Computed values

crystal & symmetry & case & theory & remark & result & experiment \\
\hline
tetragonal TiZnRhGa & I-4m2 & - & DFT-HSE06 & - & volume per atom 14.2 Å^3/atom & - \\
rhombohedral MoS2 & - & uniaxial strain ∥ [11-20]: -1.5% & B3LYP & - & theoretical smallest valence-to-conduction band gap at the same k-point 2.728 eV & - \\
tetragonal Cu2SnSiS4 & I-42m & keeping the Cu2CoSiS4 lattice & SevenNet-l3i5 (machine-learned potential) & without LO-TO splitting & highest optical phonon frequency at Γ 573 cm⁻¹ & - \\
orthorhombic Hf2NbTiN2 & Amm2 & - & OFR2 & - & formation energy per atom -1.34 eV atom⁻¹ & - \\
tetragonal Sr2Au2GeSi & P4mm & - & OFR2 & doubtful: it includes the strain energy of another functional's geometry & formation energy per atom -0.50 eV atom⁻¹ & - \\
trigonal KNaTeCl6 & P312 & - & r2SCAN+D3(BJ)-ATM & - & volume per atom 30.3 Å^3/atom & - \\
orthorhombic Cs4Cd2SnSi & Amm2 & keeping the Cs4Zn2SnSi lattice & LC-ωPBE+SOC & - & theoretical smallest valence-to-conduction band gap at the same k-point 4.267 eV & - \\
hexagonal CdWN2 & P6_3mc & - & DFT-PBEsol & - & volume per atom 11.9 Å^3/atom & - \\
wurtzite BP & P6_3mc & - & GLLB-SC & - & theoretical bandgap 1.60 eV & BP (zinc blende, F-43m): band gap = 2.0 eV \\
YHfTaO6 & P42nm & - & r2SCAN+D3(BJ)-ATM & - & ε(0) 28.6 & - \\
rhombohedral InBNP & R3m & pressure: 10 GPa & SCAN+rVV10 & - & volume per atom 12.9 Å^3/atom & - \\
α-TiPt & - & +2.25% [100]/[010] shear strain & DFT-HSE06 & without LO-TO splitting & highest optical phonon frequency at Γ 261 cm⁻¹ & - \\
tetragonal Ba4CaO5 & I4/m & - & SevenNet-l3i5 (machine-learned potential) & - & C44 36.57 GPa; frequency of the highest optical mode at Γ in the computed cell 319.1 cm⁻¹; Poisson's ratio from the Hill-averaged bulk and shear moduli 0.271; vL (polycrystal) 4.682 km/s; vt (polycrystal) 2.623 km/s; ΘD (elastic) 317.4 K & - \\
chalcopyrite AgGaS2 & - & uniaxial strain ∥ [001]: -1.5% & DFT-HSE06 & without LO-TO splitting & highest optical phonon frequency at Γ 363 cm⁻¹ & unstrained AgGaS2 (I-42d): highest zone-centre phonon = 368 cm⁻¹ (a transverse E mode) \\
Zr3Co4Zn & R-3m & - & DFT-r2SCAN & - & volume per atom 15.1 Å^3/atom & - \\
cubic AlLa & Pm-3m & - & HISS & - & theoretical bandgap 0.00 eV & AlLa (Cmcm): band gap = 0 eV (a metal, no gap) \\
orthorhombic Cs2SI2Cl2Br2 & Fmmm & - & PET-MAD-S 1.6 (machine-learned potential) & - & ΘD (elastic) 148.2 K & - \\
tetragonal Ir2CuAl & P4/mmm & - & DFT-r2SCAN & - & formation energy per atom -0.41 eV atom⁻¹ & - \\
trigonal SrInGeH & P3m1 & - & HISS & - & C13 18.22 GPa; C33 56.98 GPa; C44 32.96 GPa; Poisson's ratio from the Hill-averaged bulk and shear moduli 0.196; vL (polycrystal) 4.218 km/s; vt (polycrystal) 2.595 km/s & - \\
orthorhombic TaNi5 & Cmmm & - & DFT-r2SCAN & - & ΘD (elastic) 433.3 K & - \\
orthorhombic Au7Cu & Fmmm & - & DFT-PBEsol & - & ΘD (elastic) 152.2 K & - \\
rhombohedral Li2Zn3Al & R-3m & - & PET-MAD-S 1.6 (machine-learned potential) & - & lowest q = 0 optical phonon frequency ν_opt (minus sign if imaginary) 74.78 cm⁻¹ & - \\
Rb5LiSOTe & P4mm & - & SevenNet-l3i5 (machine-learned potential) & - & lowest q = 0 optical phonon frequency ν_opt (minus sign if imaginary) 15.45 cm⁻¹ & - \\
trigonal Sc2C & P-3m1 & under biaxial strain of -1% in the (0001) plane & PET-OMat-S (machine-learned potential) & - & volume per atom 17.8 Å^3/atom & - \\